crystal	space group	case	functional	remark	volume [Å³/atom]	experimental value
orthorhombic Ir<sub>3</sub>RuO<sub>8</sub>	Immm, no. 71	+2% uniaxial strain along [100]	HSE	-	10.5	-
MgGeO3	R3	-2.4% biaxial strain in the (0001) plane	HSE	-	9.1	unstrained MgGeO3 (C2/c): volume = 10.88 Å³/atom (293 K, diffraction)
cubic Ni<sub>3</sub>AuC	Pm-3m, no. 221	-	GGA-PBEsol	-	10.9	-
tetragonal Na<sub>2</sub>MnSnSe<sub>4</sub>	I-4, no. 82	-	r²SCAN	-	29.1	-
tetragonal CrRh<sub>5</sub>	P4/mmm, no. 123	+2.4% uniaxial strain along [100]	r²SCAN	-	13.5	-
rhombohedral Fe<sub>3</sub>NiSi<sub>4</sub>	R3, no. 146	at 2.5 GPa	GAM	-	10.4	-
LiAg2NbSe4	P-42m	-	WC	-	28.9	-
orthorhombic La<sub>2</sub>NiSb	Pnma, no. 62	-1% uniaxial strain along [001]	r²SCAN	-	27.8	-
monoclinic CdClI	P2<sub>1</sub>/m, no. 11	-	LDA	-	29.6	-
tetragonal Mn<sub>2</sub>CoGa	P4/mmm, no. 123	-	MS-B86bl	-	12.8	-
tetragonal Ag<sub>2</sub>InSbSe<sub>4</sub>	I-4m2, no. 119	+0.5% biaxial strain in the (001) plane	r²SCAN	-	23.2	-
monoclinic Pt<sub>5</sub>PdS<sub>12</sub>	C2/m, no. 12	+0.8% uniaxial strain along [100]	rev-vdW-DF2	-	19.2	-
trigonal Mg<sub>8</sub>SSe<sub>7</sub>	P3m1, no. 156	-1.5% biaxial strain in the (0001) plane	GGA-PBEsol	-	25.3	-
monoclinic CHN<sub>5</sub>O<sub>3</sub>	Cc, no. 9	-2.4% uniaxial strain along [001]	r²SCAN+D3(BJ)	doubtful: two programs disagree under rVV10	10.9	unstrained CHN5O3 (Cc): volume = 11.22 Å³/atom (173 K, diffraction)
monoclinic Sr<sub>2</sub>Ir	C2/m, no. 12	-	r²SCAN	-	31.9	-
cubic Ir<sub>7</sub>Ag	Fm-3m, no. 225	-	r²SCAN+rVV10	-	14.4	-